Calculated properties

## CdGeP₂ chalcopyrite, under biaxial strain of -1% in the (110) plane
r²SCAN results
wavenumber of the lowest-lying optical phonon at the Brillouin zone centre (negative if imaginary): 63.51 cm⁻¹

## Ba₂ReH₇ [Cm, no. 8], under biaxial strain of +0.8% in the (001) plane
r²SCAN results
distance from rhenium to the furthest atom in its first coordination sphere: 1.791 angstrom
out-of-plane strain normal to (001): -0.617 %

## MgLaNi2Bi2 [P-3m1]
r²SCAN results
remark: without LO-TO splitting
maximum zone-center phonon frequency (no LO-TO splitting): 223 cm⁻¹

## Fe2CoNi5 [P2/m]
mBEEF results
magnetic moment: 1.40 μB/atom

## AgInSnS₄ [I4̄, no. 82]
HSE06 results
calculated band gap Eg: 2.28 eV

## Ta₂Nb₂AsN₃ [Pmm2, no. 25], under biaxial strain of -0.8% in the (001) plane
BEEF-vdW results
cell volume per atom: 12.5 Å^3/atom

## NaAgCdS2 [P3m1]
r²SCAN results
calculated Eg^dir: 0.339 eV

## Hf4Au4In3Ga [P-43m]
MACE-MPA-0 (machine-learned potential) results
compression modulus: 103 GPa

## Be3ZnS2Se2 [R3m], -4.5% biaxial strain in the (0001) plane, other dimensions held
PBEsol results
calculated band gap Eg: 0.87 eV

## MnP-type PdSi, under biaxial strain of -3.6% in the (100) plane
PET-OMat-S (machine-learned potential) results
cell volume per atom: 14.6 Å^3/atom
experimental value: unstrained PdSi (Pnma): volume 14.65 Å³/atom (diffraction)

## La₄Pd₃O₈ [I4/mmm, no. 139], under biaxial strain of +0.8% in the (001) plane
r²SCAN results
remark: without LO-TO splitting
maximum zone-center phonon frequency (no LO-TO splitting): 563 cm⁻¹

## Cs₂Na₂Mg₄SbAs₃ [I4mm, no. 107], under biaxial strain of -2.4% in the (001) plane
r²SCAN results
ε(0): 11.2

## SrCdIn [C2/m, no. 12]
PET-OMat-S (machine-learned potential) results
wavenumber of the lowest-lying optical phonon at the Brillouin zone centre (negative if imaginary): 49.76 cm⁻¹

## MgS [R3m, no. 160]
r²SCAN+D3(BJ) results
calculated band gap Eg: 4.13 eV

## CaCl2 [Fm-3m]
PET-MAD-S 1.6 (machine-learned potential) results
cell volume per atom: 25.1 Å^3/atom
experimental value: CaCl2 (Pnnm): volume 28.09 Å³/atom (diffraction)

## KS [Immm, no. 71]
r²SCAN results
mass density: 1.806 g/cm^3
nearest-neighbor distance averaged over all atoms: 2.666 angstrom
cell parameter a: 4.798 angstrom
b-axis lattice constant: 6.516 angstrom
cell length c: 8.373 angstrom
K-site bond length averaged over the 5 nearest neighbours: 3.206 angstrom
experimental value: KS (P-62m): density 1.97 g/cm³